Computed values

Task: estimate the MACE-MPA-0 (machine-learned potential) result for Bi2O2Se (space group I4/mmm).
Answer: formation energy -1.10 eV per atom
In the lab, it shows a formation enthalpy of -437.7 kJ/mol (298 K, temperature dependence of measured decomposition pressure).

Task: estimate the LAK result for ZnIn2Te2Se2 (space group C2) (remark: doubtful: it includes the strain energy of another functional's geometry).
Answer: formation energy -0.65 eV per atom

Q: What does BEEF-vdW give for LaTi2CoIr (space group Cmcm)?
A: The formation energy is -0.51 eV per atom.

Task: estimate the r²SCAN result for BaVN2 (space group P4/nmm).
Answer: formation energy -1.12 eV per atom

Task: estimate the HSE06 result for CaRuIrAs2 (space group I-4m2).
Answer: formation energy -0.76 eV per atom

Task: estimate the PBEsol result for CsScTe2 (space group R-3m).
Answer: formation energy -1.25 eV per atom

Q: What does SCAN+rVV10 give for ordered Mg0.375Cd0.125Zn0.5Te (space group P3m1) (remark: doubtful: it includes the strain energy of another functional's geometry)?
A: The formation energy is -0.62 eV per atom.

Q: What does PET-OMat-S (machine-learned potential) give for CaPtNiSi2 (space group I-4m2)?
A: The formation energy is -0.78 eV per atom.

Q: What does PBEsol give for MoCdInF6 (space group P312)?
A: The formation energy is -2.01 eV per atom.

Task: estimate the PBEsol result for Nb2SnS6 (space group P-3m1) (remark: doubtful: it includes the strain energy of another functional's geometry).
Answer: formation energy -0.85 eV per atom

Q: What does r²SCAN give for WTaTiC3 (space group P-6)?
A: The formation energy is -0.21 eV per atom.

Task: estimate the HSE06 result for InBiSe2 (space group R3m) (remark: doubtful: it includes the strain energy of another functional's geometry).
Answer: formation energy -0.37 eV per atom

Task: estimate the r²SCAN result for AuCuGa2Te2Se2 (space group C2).
Answer: formation energy -0.36 eV per atom

Q: What does HSE06 give for La2CuGeAl6 (space group P4mm)?
A: The formation energy is -0.49 eV per atom.

Q: What does r²SCAN give for Fe2Al (space group I4/mcm)?
A: The formation energy is 0.11 eV per atom.

Q: What does SCAN give for Ti2W2Ru (space group I4/mmm) (remark: doubtful: it includes the strain energy of another functional's geometry)?
A: The formation energy is -0.44 eV per atom.

Q: What does HSE06 give for Ta2VCo2Ru (space group C2/m)?
A: The formation energy is -0.09 eV per atom.

Task: estimate the PET-OMAD-S (machine-learned potential) result for WTi2Si6 (space group C222).
Answer: formation energy -0.59 eV per atom

Q: What does r²SCAN give for In2GaSbAs2 (space group Imm2)?
A: The formation energy is -0.34 eV per atom.

Task: estimate the rMS-RPBEl result for YScPdAg (space group Amm2) (remark: doubtful: it includes the strain energy of another functional's geometry).
Answer: formation energy -0.59 eV per atom

Q: What does SOGGA give for YRuIrGa2 (space group I-4m2)?
A: The formation energy is -0.53 eV per atom.

Q: What does HSE06+D3(BJ) give for As3S3O2 (space group I4/mmm)?
A: The formation energy is -0.34 eV per atom.

Task: estimate the HSE06 result for K2CaCdBiSb (space group I212121).
Answer: formation energy -0.69 eV per atom

Q: What does r²SCAN give for Ca3Al2S6 (space group R3)?
A: The formation energy is -1.77 eV per atom.